TaVRe (Imma), +1% uniaxial strain along [001] | DFT-PBEsol | average volume per atom 15.4 Å^3/atom
Sb4Si3O12 (I-43d) | DFT-PBEsol | average volume per atom 14.2 Å^3/atom
SbVTe4 (No. 187) | PBE+D3(BJ) | average volume per atom 26.7 Å^3/atom
Sr2BiTaO6 (Pmm2) | rev-vdW-DF2 | average volume per atom 16.8 Å^3/atom
LiAgB2Si2 (No. 164) | WC | average volume per atom 13.3 Å^3/atom
ordered Hf0.75Ti0.25S2 (No. 115) | MACE-MPA-0+D3(BJ) (machine-learned potential) | average volume per atom 19.3 Å^3/atom
BaSrIrO4 (No. 107), (001) plane strained biaxially by +2.4% | MACE-MPA-0 (machine-learned potential) | average volume per atom 15.6 Å^3/atom
PbC5 (No. 156) | PET-MAD-S 1.6 (machine-learned potential) | average volume per atom 9.8 Å^3/atom
ordered GaSe0.25S0.75 (No. 6) | PET-MAD-S 1.6 (machine-learned potential) (remark: doubtful: it relaxed to a cell whose proportions differ from the given one's by over 8%) | average volume per atom 23.8 Å^3/atom
ordered Hf0.5Ti0.5O2 (No. 47), uniaxial strain ε = +0.75% along [010] | DFT (r2SCAN) | average volume per atom 11.5 Å^3/atom
PtSTe (No. 160) | PBE+D3(BJ) | average volume per atom 20.5 Å^3/atom
ZrSeTe (No. 160) | PBE+D3(BJ) | average volume per atom 27.0 Å^3/atom
indium metal (No. 166) | SevenNet-0 (machine-learned potential) | average volume per atom 27.7 Å^3/atom; vs measured: In (I4/mmm): volume 26.02 Å³/atom (diffraction)
RbYCdN2 (No. 115) | PET-MAD-S 1.6 (machine-learned potential) | average volume per atom 23.7 Å^3/atom
PbGe (No. 166) | DFT-PBE | average volume per atom 30.2 Å^3/atom
BaCrSb2 (No. 139) | PET-OMat-S (machine-learned potential) | average volume per atom 31.2 Å^3/atom
TiTaSi4 (No. 22) | DFT-PBEsol | average volume per atom 14.1 Å^3/atom
W3MoS2Te6 (No. 6), uniaxial strain ε = -3.6% along [100] | r2SCAN+D3(BJ) | average volume per atom 24.0 Å^3/atom
Nb2CSi (No. 59) | DFT-PBE | average volume per atom 14.3 Å^3/atom
L12 Pd3Sn (No. 221) | DFT-PBE | average volume per atom 16.5 Å^3/atom; vs measured: volume 15.61 Å³/atom (diffraction)
ScGaO3 (Cm) | DFT (r2SCAN) | average volume per atom 11.2 Å^3/atom
WZ indium monophosphide, (0001) plane strained biaxially by -1% | GFN1-xTB (tight binding) | average volume per atom 26.4 Å^3/atom; vs measured: unstrained InP (F-43m): volume 25.41 Å³/atom (diffraction)
CoAg2Cu (No. 10), (010) plane strained biaxially by -0.8% | MACE-MPA-0 (machine-learned potential) | average volume per atom 14.8 Å^3/atom
HfWTi2O8 (No. 25), (001) plane strained biaxially by +1.5% | PET-MAD-S 1.6 (machine-learned potential) (remark: doubtful: it relaxed to a cell whose proportions differ from the given one's by over 8%) | average volume per atom 17.4 Å^3/atom